Computed values

Within PET-OMat-S+D3(BJ) (machine-learned potential), CuAgIn4As2Te4 (C222) is found to have a bulk modulus of 49 GPa.

Within HSE06 hybrid DFT, MgCu2O3 (Pmmn) is found to have a calculated band gap of 0.0 eV. In the lab, it shows a band gap of 1.0 eV.

Within MS2, B2 CoGa (Pm$\bar{3}$m, cubic) is found to have a density of states within about 0.4 eV of the Fermi level of 0.573 states/eV per atom.

Pd$_3$TeSe$_3$ (Cm, monoclinic) was studied in r2SCAN meta-GGA, where its density of states within about 0.4 eV of the Fermi level equals 0.484 states/eV per atom, its shear modulus (Hill average) equals 22.87 GPa, its Young's modulus (Hill average) equals 62.28 GPa, its energy of mixing from Pd3Te4 and Pd3Se4 in the C2/m structure equals 9.999 meV/atom, its Poisson's ratio (Hill average) equals 0.362 and its longitudinal speed of sound in a polycrystal equals 3.680 km/s.

Within vdW-DF3-opt2, the (100) surface of HfZr5C4 (C2/m) (20.8 Å film) is found to have a work function of 3.5 eV.

The point defect Zr$_{\mathrm{Ag}}$ in monoclinic Ag$_2$CO$_3$ (1 in 12) was studied in r²SCAN+rVV10, where its substitution energy equals -3.0 eV.

The point defect V$_{\mathrm{Sr}}^{0}$ in strontium magnesium platinum silicide (SrMgPt$_2$Si$_2$) (P$\bar{3}$m1, trigonal) (54-atom cell, from the pure elements) was studied in GGA-PBEsol, where its formation energy equals 3.8 eV.

The (001) surface plane of silver copper oxide (AgCuO$_2$) (P2$_1$/c, monoclinic) (9.6 Å film) was studied in PBEsol+D3 (remark: doubtful: it includes the strain energy of another functional's geometry), where its surface energy equals 1.4 J/m2.

Within rVV10, rubidium indium iodide (RbIn$_4$I$_5$) (I4/m, tetragonal) (remark: doubtful: it includes the strain energy of another functional's geometry) is found to have a formation energy of -1.0 eV/atom.

Sr3Cr2O8 (C2) was studied in DFT-LDA (remark: doubtful: it includes the strain energy of another functional's geometry), where its formation energy equals -2.9 eV/atom.

Within GGA-PBEsol, the point defect N$_{\mathrm{O}}$ (site 1 of 2) in LuH$_2$O$_2$Cl (Pnma, orthorhombic) (1 in 16) (remark: doubtful: the result may have an error that comes from the set-up or the analysis) is found to have a largest spin moment on one atom of 0.243 μB.

Within GGA-PBEsol, the point defect N$_{\mathrm{i}}^{0}$ in titanium tantalum aluminum nitride (Ti$_3$TaAl$_2$N$_2$) (P3m1, trigonal) (32-atom cell) is found to have a density of states within about 0.4 eV of the Fermi level of 0.415 states/eV per atom.

Cs2IBr3 (Cm) was studied in r2SCAN meta-GGA (remark: doubtful: the cell and its end members may not have kept one structure), where its energy of mixing from CsBr2 and CsI2 in the C2/m structure equals -37.84 meV/atom.

intermetallic BaPt$_3$(10$\bar{1}$0) surface (R$\bar{3}$m, rhombohedral) (7.9 Å film) was studied in GGA-PBEsol (remark: doubtful), where its density of states within about 0.2 eV of the Fermi level equals 0.825 states/eV per atom.

The point defect Ni$_{\mathrm{Ge}}^{0}$ in iron nickel germanide (FeNi$_6$Ge) (P4/mmm, tetragonal) (32-atom cell) was studied in GGA-PBEsol, where its mean outward shift of the defect site's first shell of neighbours equals -0.015 Å and its largest shift of a host atom equals 0.027 Å.

Within MACE-MPA-0 (machine-learned potential), the point defect V$_{\mathrm{Cu}}^{0}$ (11-fold site) in copper telluride (Cu$_2$Te) (Cmcm, orthorhombic) (36-atom cell, Te-rich) (remark: doubtful: it includes the strain energy of another functional's geometry) is found to have a formation energy of 0.5 eV.